First-principles data

With PET-OMat-S (machine-learned potential), we obtain for tetragonal MoCo3Pt4 (I4/mmm) a volume of 14 Å³/atom.
With PBEsol, we obtain for hexagonal BaZn2Si (P63/mmc) a volume of 23 Å³/atom.
With HSE06, we obtain for tetragonal InTe (I4/mcm) a calculated smallest direct gap of 0.353 eV. When it is measured, the band gap is 0.22 eV (polycrystal, optical absorption).
With PBEsol, we obtain for NaVS2 (R3m) (+1% uniaxial strain along [11-20]) (remark: not the ground state) a volume of 18 Å³/atom. Measurements on unstrained NaVS2 (R3m) find a volume of 16.98 Å³/atom (diffraction).
Calculations on VPdSi (Pnma) with PBEsol+SOC yield a calculated band gap of 0.0 eV.
With PBEsol, we obtain for rhombohedral ScGaMgO4 (R3m) a mean electron mass of 0.41 m_e.
Calculations on trigonal Co4Al3Ni3 (P3m1) with PET-OMat-S (machine-learned potential) yield an energy of formation of 0.0 eV/atom.
Calculations on K2OsBr6 (Fm-3m) with PBEsol yield a net moment of 0.2 μB/atom.
Calculations on orthorhombic Sr4Zn3Si (Pmm2) with PBEsol yield an energy of formation of -0.2 eV/atom.
Calculations on hexagonal SrHOBr (P63mc) with HSE06 yield an energy of formation of -2.1 eV/atom.
Calculations on trigonal V2Sn3SSe9 (P3m1) with rev-vdW-DF2 yield a calculated band gap of 0.0 eV.
Calculations on Co2AlSi2 (P-3m1) (+3.38% shear strain between [1-100] and [11-20]) with r²SCAN yield a calculated band gap of 0.0 eV.
With PBEsol, we obtain for cubic Pb2CoWO6 (Fm-3m) an energy of formation of -1.5 eV/atom.
Calculations on tetragonal ScRuSn5 (P4/mmm) with PET-OMat-S (machine-learned potential) yield a volume of 23 Å³/atom.
With PBEsol, we obtain for tetragonal YbFe2Ge2 (I4/mmm) (antiferromagnetic order between adjacent (110) planes) a net moment of 0.0 μB/atom.
With WC, we obtain for tetragonal TiFe2In (P4/mmm) (↑↑↓↓ spin order) a density of states within about 0.4 eV of the Fermi level of 1.111 states/eV per atom and a largest spin moment on one atom of 0.492 μB.